Simulation summary

We ran r²SCAN on Ba3Ni2O6 (I4/mmm) and found that its volumetric mass density is 6.32 g/cc, its decomposition energy ΔE_d (compound minus competing phases) is 94 meV per atom, its E_coh per atom is 5.00 eV atom⁻¹ and its DOS at E_F is 0.35 per eV per atom.
When trigonal OsAl15C8 (#156) is calculated with r²SCAN, the cell volume per atom is 13 A^3/atom.
When the O interstitial (O_i) in monoclinic Ag2CdSnTe3S (#8) is calculated with the study of a defect (r2SCAN+rVV10, against HSE06's band edges), the energy of formation of the defect with the Fermi energy at the gap centre, in the growth limit that favours it is 1.62 eV and the interstitial formation energy at mid-gap (elemental reference) is -0.95 eV.
We ran r²SCAN on a neutral O vacancy defect (Vac_O) in hexagonal Ba4Nb2O9 (#176) and found that its ΔM_tot per vacancy is 0.00 μB.
When orthorhombic WO2Cl2 (tungstyl chloride) (#26) is calculated with r2SCAN+D4, the ΔH_f is -1.8 eV atom⁻¹. Experimentally, WO2Cl2 (phase not stated) has a formation enthalpy of -186.5 kcal/mol (298 K).
We ran r²SCAN on cubic Sc4Co7Ge6 (#229) and found that its magnetization M is 0.0 μB per atom.
When trigonal AgNb2Se4 (#156) is calculated with r²SCAN, the ΔH_f is -0.8 eV atom⁻¹.
When a (110)-oriented triclinic CaTaO4 surface (#2) is calculated with band alignment in G0W0 (on r2SCAN's bands), the G0W0 ionization potential of the most stable surface is 7.95 eV and the E_vac − E_CBM (G0W0, most stable face) is 1.83 eV.
When hexagonal Ba2InAlO5 (#194) is calculated with DD-r2SCANH with spin-orbit coupling, the smallest vertical gap relative to the band gap E_g, both from DD-r2SCANH is 0.00 eV.
We ran r2SCANh on rhombohedral Ca3SnTe4 (#166) and found that its computed electronic band gap is 2.0 eV.
We ran r²SCAN on tetragonal CuAl8 (#139) and found that its bulk modulus is 99 GPa.
We ran r²SCAN on a (211)-oriented cubic Hf3TaO surface (#221) and found that its surface energy per unit area is 2.2 J/m2.
When TiZn2Ge (P4/mmm) is calculated with r²SCAN, the ΔH_f is -0.3 eV atom⁻¹.
When orthorhombic YCu4Al (#65) is calculated with derived from r2SCAN, and from the RPA on the lowest face (on RPBE's orbitals, with r2SCAN's relaxation), the product of shear modulus and interatomic spacing divided by the surface energy in the random phase approximation is 8.3.
We ran rev-vdW-DF2 on triclinic YPS4 (yttrium thiophosphate) (#2) and found that its cell volume per atom is 23 A^3/atom. Measurements on YPS4 (I41/acd) find a volume of 22.47 Å³/atom (diffraction).
When orthorhombic K2RuONBr5 (#62) is calculated with r2SCAN+rVV10, the cell volume per atom is 26 A^3/atom.
We ran the study of a defect in HSE06 (on r2SCAN+rVV10's structures) on Nb on Zr's site in CsZr2Br9 (P2/c) and found that its HSE06 defect acceptor level above the VBM is 3.27 eV, its depth of the deepest CTL from the closest band edge (HSE06 hybrid functional) is 1.58 eV and its HSE06 dopant donor ionization energy E_C − E_D is 2.13 eV.
We ran r²SCAN on a (0001)-oriented Ti2ZnN MAX phase surface and found that its surface energy per unit area is 2.0 J/m2.
We ran HSE06+D3 on chalcopyrite MgSnAs2 and found that its ΔH_f is -0.4 eV atom⁻¹.
When orthorhombic TiSiO4 (titanium orthosilicate) (#65) is calculated with HSE06, the magnetization M is 0.0 μB per atom.
When monoclinic InRuO4 (#13) is calculated with r²SCAN, the magnetization M is 0.0 μB per atom.
When monoclinic LiSbO2 (#15) is calculated with rev-vdW-DF2, the ΔH_f is -1.7 eV atom⁻¹.
When tetragonal Ti2WSi2 (#127) is calculated with GGA-PBEsol, the bulk modulus is 193 GPa.
When orthorhombic NdZn3As3 (#40) is calculated with r²SCAN, the cell volume per atom is 22 A^3/atom.
We ran r²SCAN on cubic TiIrBe4 (#216) and found that its modulus of rigidity is 153 GPa and its modulus of elasticity is 363 GPa.
We ran r²SCAN on a (20-1)-oriented monoclinic Ti3NiSi3 surface (#12) (no spin) and found that its work function φ is 3.7 eV.
We ran r2SCAN+rVV10 on orthorhombic InSbSe (#55) (elements: metals) and found that its lowest energy change on exchanging the positions of two dissimilar atoms is 1.63 eV.
When orthorhombic HfZrGe4 (#38) is calculated with GGA-PBEsol, the magnetization M is 0.0 μB per atom.
We ran r²SCAN on rhombohedral BeHf6N4 (#166) and found that its volumetric mass density is 12.70 g/cc, its decomposition energy ΔE_d (compound minus competing phases) is 113 meV per atom, its E_coh per atom is 6.93 eV atom⁻¹ and its DOS at E_F is 0.36 per eV per atom.
We ran HSE06 on cubic Cu4ZrTe4 (#215) and found that its computed electronic band gap is 2.0 eV.
When triclinic SrHf7O15 (#2) is calculated with r²SCAN, the ΔH_f is -3.7 eV atom⁻¹.
We ran r2SCAN+U on cubic La8Cu7VO24 (#221) and found that its magnetization M is 0.0 μB per atom.